When VMnP (Pnma) is calculated with r2SCAN, the largest atomic moment is 2.21 μB, the magnetisation is 0.00 T, the size of the spin polarisation at Fermi level is 0.00 % and the lead of parallel spins over the best other order is -71 meV per magnetic atom. We ran r2SCAN on GaMo4S8 (F-43m) (remark: the magnetic order is undecided) and found that its largest atomic moment is 0.18 μB, its magnetisation is 0.05 T and its lead of parallel spins over the best other order is 1 meV per magnetic atom. We ran r2SCAN on HfVB4 (Immm) and found that its largest atomic moment is 0.70 μB, its magnetisation is 0.15 T, its size of the spin polarisation at Fermi level is 22 % and its lead of parallel spins over the best other order is 16 meV per magnetic atom. When LaNi3Al2 (P4/nmm) is calculated with r2SCAN (remark: the magnetic order is undecided), the largest atomic moment is 0.06 μB, the magnetisation is 0.03 T, the size of the spin polarisation at Fermi level is 1 % and the lead of parallel spins over the best other order is 0.2 meV per magnetic atom. When Mg4Cr3TiN8 (R-3m) is calculated with PBEsol, the largest atomic moment is 1.48 μB, the magnetisation is 0.00 T, the size of the spin polarisation at Fermi level is 0.00 % and the lead of parallel spins over the best other order is -18 meV per magnetic atom. When Ca10CoCr9O40 (I-4m2) is calculated with r2SCAN+U (remark: the magnetic order is undecided), the largest atomic moment is 1.67 μB, the magnetisation is 0.04 T and the lead of parallel spins over the best other order is 0.0 meV per magnetic atom. When Ni3Al2GeSe4 (P63/mmc) is calculated with r2SCAN+rVV10, the largest atomic moment is 0.62 μB, the magnetisation is 0.00 T, the size of the spin polarisation at Fermi level is 0.00 % and the lead of parallel spins over the best other order is -28 meV per magnetic atom. We ran r2SCAN on Ta4Rh7Pt9 (P4/mmm) (remark: the magnetic order is undecided) and found that its largest atomic moment is 0.17 μB, its magnetisation is 0.02 T, its size of the spin polarisation at Fermi level is 5 % and its lead of parallel spins over the best other order is 1 meV per magnetic atom. We ran r2SCAN on GdPaO4 (I4_1/amd) and found that its largest atomic moment is 6.88 μB, its magnetisation is 0.00 T and its lead of parallel spins over the best other order is -1 meV per magnetic atom. We ran r2SCAN on ScMn6Sn6 (P6/mmm) (remark: the magnetic order is undecided) and found that its largest atomic moment is 3.57 μB, its magnetisation is 0.00 T, its size of the spin polarisation at Fermi level is 0.00 % and its lead of parallel spins over the best other order is -3.4 meV per magnetic atom. In experiments on ScMn6Sn6 (P6/mmm), the ordered moment is 2.15 μB (for Mn, roughly, at 2 K, by neutron diffraction). When Ca3N4 (P-1) is calculated with r2SCAN, the largest atomic moment is 0.26 μB, the magnetisation is 0.00 T and the lead of parallel spins over the best other order is -28 meV per magnetic atom. When CsNi6Pd9S2 (P-3) is calculated with r2SCAN (remark: the magnetic order is undecided), the largest atomic moment is 0.95 μB, the magnetisation is 0.29 T, the size of the spin polarisation at Fermi level is 47 % and the lead of parallel spins over the best other order is 0.0 meV per magnetic atom. We ran r2SCAN on Ca3Gd9Al13Si7O44N4 (C2) (remark: the magnetic order is undecided) and found that its largest atomic moment is 6.89 μB, its magnetisation is 0.09 T and its lead of parallel spins over the best other order is -1 meV per magnetic atom. When LaMn7Pt24 (Pm-3m) is calculated with r2SCAN, the largest atomic moment is 4.15 μB, the magnetisation is 0.77 T, the size of the spin polarisation at Fermi level is 16 % and the lead of parallel spins over the best other order is 7 meV per magnetic atom. We ran r2SCAN on Sc6Hf15C19 (P-3) (remark: the magnetic order is undecided) and found that its largest atomic moment is 0.03 μB, its magnetisation is 0.04 T and its size of the spin polarisation at Fermi level is 8 %. When Sm6WMo5O18 (P2_1) is calculated with r2SCAN+U (remark: 4f moments left out), the largest atomic moment is 1.68 μB, the magnetisation is 0.00 T and the lead of parallel spins over the best other order is -72 meV per magnetic atom. When nickel(II) perrhenate (NiRe2O8) (P2_13) is calculated with r2SCAN+U, the largest atomic moment is 1.73 μB, the magnetisation is 0.00 T and the lead of parallel spins over the best other order is -2 meV per magnetic atom. We ran r2SCAN on Li3As4O12 (C2/m) (remark: the magnetic order is undecided) and found that its largest atomic moment is 0.38 μB, its magnetisation is 0.06 T and its lead of parallel spins over the best other order is 0.0 meV per magnetic atom. When NiPt2 (R-3m) is calculated with r2SCAN, the largest atomic moment is 1.19 μB, the magnetisation is 0.00 T, the size of the spin polarisation at Fermi level is 0.00 % and the lead of parallel spins over the best other order is -41 meV per magnetic atom. We ran r2SCAN on elemental silicon (Si) (P-3m1) and found that its largest atomic moment is 0.23 μB, its magnetisation is 0.00 T and its lead of parallel spins over the best other order is -1 meV per magnetic atom. We ran r2SCAN+U on K3Mn2Si2O8 (P-4) and found that its largest atomic moment is 4.03 μB, its magnetisation is 0.00 T and its lead of parallel spins over the best other order is -3 meV per magnetic atom. When LuCo4Si2 (P42/mnm) is calculated with r2SCAN (remark: the magnetic order is undecided), the largest atomic moment is 1.50 μB, the magnetisation is 0.70 T, the size of the spin polarisation at Fermi level is 28 % and the lead of parallel spins over the best other order is 0.0 meV per magnetic atom. When copper(II) metasilicate (CuSiO3) (P2/m) is calculated with r2SCAN+U+rVV10, the largest atomic moment is 0.75 μB, the magnetisation is 0.00 T and the lead of parallel spins over the best other order is -2 meV per magnetic atom. When Mn3Zn3B (Fd-3m) is calculated with r2SCAN, the largest atomic moment is 3.23 μB, the magnetisation is 1.27 T, the size of the spin polarisation at Fermi level is 6 % and the lead of parallel spins over the best other order is 45 meV per magnetic atom. When Mn7Pt24Bi (Pm-3m) is calculated with r2SCAN (remark: the magnetic order is undecided), the largest atomic moment is 4.20 μB, the magnetisation is 0.57 T, the size of the spin polarisation at Fermi level is 13 % and the lead of parallel spins over the best other order is -1 meV per magnetic atom. We ran r2SCAN on YSc2Rh (Pnma) and found that its largest atomic moment is 0.08 μB, its magnetisation is 0.07 T and its size of the spin polarisation at Fermi level is 11 %. We ran r2SCAN+U on CoMnO2 (I-42d) and found that its largest atomic moment is 3.99 μB, its magnetisation is 0.47 T and its lead of parallel spins over the best other order is -151 meV per magnetic atom. We ran r2SCAN on Gd15CuO24 (R-3) and found that its largest atomic moment is 6.85 μB, its magnetisation is 0.00 T and its lead of parallel spins over the best other order is -9 meV per magnetic atom. When Mg5FeGeO8 (Immm) is calculated with HSE06, the largest atomic moment is 3.45 μB, the magnetisation is 0.00 T and the lead of parallel spins over the best other order is -6.7 meV per magnetic atom. When vanadium(III) oxyhydroxide (VO(OH)) (I4/m) is calculated with PBEsol (remark: the magnetic order is undecided), the largest atomic moment is 1.40 μB, the magnetisation is 0.59 T, the size of the spin polarisation at Fermi level is 97 % and the lead of parallel spins over the best other order is 3 meV per magnetic atom. We ran r2SCAN on Ba2MnWO8 (I-4) (remark: the magnetic order is undecided) and found that its largest atomic moment is 0.76 μB, its magnetisation is 0.06 T and its lead of parallel spins over the best other order is 0.0 meV per magnetic atom. When Ba7W5O21 (P-3m1) is calculated with r2SCAN+rVV10, the largest atomic moment is 0.48 μB, the magnetisation is 0.00 T, the size of the spin polarisation at Fermi level is 0.00 % and the lead of parallel spins over the best other order is -12 meV per magnetic atom.